Simulation summary

With PBE+D3(BJ), we obtain for the tungsten molybdenum rhenium telluride W2MoReTe8 [Pm, no. 6] an electronic density of states near the Fermi level (within about 0.4 eV) of 0.392 states/eV per atom.
Calculations on Zn4Sn2SiGeO12 [R3] (at 10 GPa) with r2SCAN meta-GGA yield a volume per atom of 10 Å³/atom.
Calculations on ordered Ba0.5Sr0.5TiO3 [Cm, no. 8] (-1.5% biaxial strain parallel to (001)) with MACE-MPA-0 (machine-learned potential) yield a volume per atom of 13 Å³/atom.
Calculations on the lanthanum palladium iron germanide LaPdFeGe2 [F222, no. 22] (-1.6% biaxial strain parallel to (001)) with PET-OMat-S (machine-learned potential) yield a total energy per atom referenced to zero strain of 2.783 meV/atom and a mean in-plane stress (negative in compression) of -1.391 GPa.
Calculations on HfZrN2 [Fdd2] with DFT-LDA (remark: doubtful: it includes the strain energy of another functional's geometry) yield a relative energy E_rel (reference: P-6m2 ordering) of 1.029 meV/atom.
Calculations on a sheet of GaN with HSE06@PBE yield an EA of 2.8 eV.
With MACE-MPA-0 (machine-learned potential), we obtain for Pd4In5Ga3 [P-43m] a volume per atom of 21 Å³/atom.
Calculations on NaSbO3 [P4/mbm, no. 127] with DFT (PBEsol) yield a static εr of 17.
With AM05, we obtain for ordered Ga0.5Al0.5 [R-3m, no. 166] a calculated electronic band gap of 0.0 eV.
With WC, we obtain for the silver copper oxide AgCu7O4 [P2/m, no. 10] a volume per atom of 13 Å³/atom.
With PBE+D3(BJ), we obtain for 3C-SiC [F-43m] (-0.5% uniaxial strain along [001]) (remark: without LO-TO splitting) a maximum zone-center phonon frequency (no LO-TO splitting) of 798 cm^-1. In experiments on unstrained SiC (3C (zinc blende), F-43m), the highest zone-centre phonon is 797.5 cm⁻¹ (292 K, FTIR reflectance).
Calculations on cubic ZnS (uniaxial strain ∥ [111]: -1%) with revPBE+D3(BJ) yield a calculated electronic band gap of 2.3 eV. As measured, unstrained ZnS (sphalerite, F-43m) has a band gap of 3.6 eV (at Γ).
With r2SCAN meta-GGA, we obtain for a sheet of Mo2SSe3 (-1.6% biaxial strain in its plane) (remark: doubtful) an EA of 4.1 eV.
Calculations on ordered In0.5Ga0.25Al0.25P [P-4m2, no. 115] with HSE06@PBE yield a calculated electronic band gap of 2.1 eV. As measured, In0.5Ga0.25Al0.25P (alloy, F-43m) has a band gap of 2.25 eV (disordered alloy, at direct-indirect crossover composition).
Calculations on the molybdenum rhenium selenide MoReSe4 [P-6m2, no. 187] with optB88-vdW yield an electronic density of states near the Fermi level (within about 0.2 eV) of 0.676 states/eV per atom.
Calculations on the yttrium scandium gallium nitride YScGaN3 [P3m1, no. 156] with revPBE yield a calculated minimum vertical band gap of 1.871 eV.